Crystal; Space group; System; experimental value; Method; Theoretical bandgap [eV]
zirconia (ZrO2); P4_2/nmc; -; band gap 5.8 eV (tetragonal); HSE06; 5.7
ordered GaTe0.5Se0.5; P6_3mc; atomically thin sheet, 4L; GaTe0.5Se0.5 (alloy, monoclinic, C2/m): band gap 1.8 eV (nanostructure, photoluminescence); r2SCAN+D3(BJ); 0.7
ordered LiBr0.25Cl0.75; Pm-3m; -; -; PBEsol; 5.9
thallium fluoride-I; -; atomically thin sheet, 2L; -; GLLB-SC; 5.7
SrFePdGe2; I-4m2; -; -; PBEsol; 0.0
ordered Ge0.5Si0.5O2; C222_1; -; -; RPBE; 4.7
Co2Si2Zr(1 0 0); I4/mmm; thickness t = 5.6 Å; -; PBEsol; 0.0
As2SbSc3Se3Te6; -; atomically thin sheet; -; WC; 0.7
As3P; R-3m; (10-11) surface, 16.2 Å film; -; HSEsol; 0.0
I-copper tungsten sulfide; -; atomically thin sheet, 1L nanosheet; Cu2WS4 (I-42m): optical gap 2.1 eV (roughly, at an unstated temperature, by diffuse reflectance, on a powder); rev-vdW-DF2; 1.6
potassium iodide (KI); Fm-3m; (0 0 1) face, thickness t = 14.0 Å; bulk KI (Fm-3m): optical gap 5.8 eV (lowest absorption peak); LDA; 3.8
Sn3PbS4; Pm-3m; -; -; HSE06; 0.0
pyrite-type platinum dibismuthide; -; -; band gap 0 eV (β, a metal, no gap); optB88-vdW; 0.0
ordered Sn0.375Ge0.625; Cm; -; -; PBE; 0.0
AuCs2CuO2(0 1 0); C2/m; thickness t = 8.7 Å; -; r2SCANh; 1.7
rock-salt cadmium sulfide; -; -; CdS (P63mc): band gap 2.42 eV (bulk); PBE; 0.2
KLiS2Zn(1 0 0); I-4m2; thickness t = 7.8 Å; -; PBE0@PBE; 4.5
Ga10AlSbP12; P1; -; -; r²SCAN; 0.5
Mg2SnZn3S3Se3; P31m; -; -; HSE06@PBE; 1.4
chalcopyrite AgGaS2; I-42d; (110) surface, 4.1 Å film; bulk AgGaS2 (I-42d): band gap 2.7 eV; LDA; 2.4
GeLi2PbS4(1 0 0); I-42m; thickness t = 16.2 Å; bulk GeLi2PbS4 (I-42m): optical gap 2.41 eV (reported as an indirect gap, at an unstated temperature); HSE06@PBE; 2.7
GaO6Sc3; R3; -; -; HSE03; 5.9
ordered AlAs0.5Sb0.5; Cm; -; -; HSE06@PBE; 1.7
CaF2; -; (111) film, about 9 Å thick, with Cl for the outermost F; -; PBEsol; 5.6